Computed values

strontium zirconium trioxide (space group Pm-3m), at 5 GPa; PET-MAD-S 1.6 (machine-learned potential) (remark: without LO-TO splitting); top optical phonon: 600 cm-1
ordered AlP0.5As0.5 (space group R3m); PET-OMat-S (machine-learned potential) (remark: without LO-TO splitting); top optical phonon: 408 cm-1
lithium bismuthate (space group R-3); DFT (PBEsol) (remark: without LO-TO splitting); top optical phonon: 540 cm-1
wurtzite mercury(II) telluride (space group P63mc), -1.2% biaxial strain in the (11-20) plane; DFT (PBE) (remark: without LO-TO splitting); top optical phonon: 128 cm-1; vs measured: HgTe (zinc blende, F-43m): highest zone-centre phonon 116 cm⁻¹ (film, 1.5 K, resonant Raman scattering)
W3MoO12 (space group P4), -3% biaxial strain in the (001) plane, other dimensions held; DFT (PBE) (remark: without LO-TO splitting); top optical phonon: 1042 cm-1
HgIn (space group R-3m), -1.2% biaxial strain in the (0001) plane; r2SCAN meta-GGA (remark: doubtful: the k-mesh, or the interpolation on it, may be too coarse; without LO-TO splitting); top optical phonon: 124 cm-1
2H-stannic sulfide (space group P-3m1), +1% biaxial strain in the (0001) plane, other dimensions held; vdW-DF-cx (remark: without LO-TO splitting); top optical phonon: 324 cm-1; vs measured: unstrained SnS2 (P-3m1): highest zone-centre phonon 339 cm⁻¹ (single crystal, room-temperature far-infrared reflectivity)
lead(II) zirconate (space group P4mm); rev-vdW-DF2 (remark: without LO-TO splitting); top optical phonon: 548 cm-1
caustic soda (space group P21/m); PBE+D3(BJ) (remark: without LO-TO splitting); top optical phonon: 3688 cm-1
Cs2LiSbI6 (space group Fm-3m), at 6 GPa; r2SCAN meta-GGA (remark: without LO-TO splitting); top optical phonon: 312 cm-1
SnSi2C3 (space group P3m1), -2% biaxial strain in the (0001) plane; DFT (PBE) (remark: without LO-TO splitting); top optical phonon: 887 cm-1
CuPt-ordered In0.5Ga0.5Sb; MACE-MPA-0 (machine-learned potential) (remark: without LO-TO splitting); top optical phonon: 194 cm-1
InScO2 (indium scandium oxide) (space group P63/mmc); MACE-MPA-0 (machine-learned potential) (remark: without LO-TO splitting); top optical phonon: 533 cm-1
Pb2HfNbO6 (lead hafnium niobium oxide) (space group I4mm); MACE-MPA-0 (machine-learned potential) (remark: without LO-TO splitting); top optical phonon: 694 cm-1
NiCu3As2 (nickel copper arsenide) (space group P-4m2); MACE-MPA-0 (machine-learned potential) (remark: without LO-TO splitting); top optical phonon: 201 cm-1
Sr2HfSnO6 (space group I4/m); SevenNet-l3i5 (machine-learned potential) (remark: without LO-TO splitting); top optical phonon: 775 cm-1
KTlBr2 (potassium thallium bromide) (space group P-3m1); DFT (PBEsol) (remark: without LO-TO splitting); top optical phonon: 127 cm-1
HfSSe (space group P3m1), +1% uniaxial strain along [11-20]; PET-OMAD-S+D3(BJ) (machine-learned potential) (remark: without LO-TO splitting); top optical phonon: 306 cm-1
Pb3Hg3Zn2Se8 (lead mercury zinc selenide) (space group Cmm2); PET-OMat-S (machine-learned potential) (remark: without LO-TO splitting); top optical phonon: 177 cm-1
Sr2TiReO6 (space group Fm-3m); MACE-MPA-0 (machine-learned potential) (remark: without LO-TO splitting); top optical phonon: 731 cm-1
Ag4CuNiSn2 intermetallic (space group Pm); PET-OMat-S (machine-learned potential) (remark: without LO-TO splitting); top optical phonon: 173 cm-1
ordered Hf0.5Zr0.5O2 (space group P-4m2), +3% uniaxial strain along [001], other dimensions held; DFT (PBE) (remark: without LO-TO splitting); top optical phonon: 635 cm-1
tin(IV) oxide (space group P3121); DFT-LDA (remark: without LO-TO splitting); top optical phonon: 740 cm-1; vs measured: SnO2 (P42/mnm): highest zone-centre phonon 781 cm⁻¹ (Raman)
BN (space group F-43m); DFT-LDA (remark: without LO-TO splitting); top optical phonon: 1068 cm-1; vs measured: highest zone-centre phonon 1055 cm⁻¹ (zinc blende, UV Raman)